Simulation summary

When PdSe2 in Pa-3 is calculated with r2SCAN, the volume is 20.2 Å³/atom. When PdSe2 (Pbca) is measured, the volume is 21.20 Å³/atom (diffraction).